{"compound": "tetragonal ScGa2AlN4", "space_group": "P-42m, #111", "method": "DFT (LDA)", "computed band gap [eV]": 2.63}
{"compound": "orthorhombic In7P3Sb4", "space_group": "Imm2, #44", "method": "DFT (r2SCAN)", "computed band gap [eV]": 0.00}
{"compound": "2H-WSe2", "space_group": "P63/mmc, #194", "system": "+3% uniaxial strain parallel to [11-20]", "experimental value": "unstrained WSe2 (2H, P63/mmc): band gap = 1.2 eV", "method": "LAK", "computed band gap [eV]": 1.04}
{"compound": "rutile TiO2", "space_group": "P42/mnm, #136", "experimental value": "band gap = 3.03 eV (rutile)", "method": "DFT (LDA)", "computed band gap [eV]": 1.83}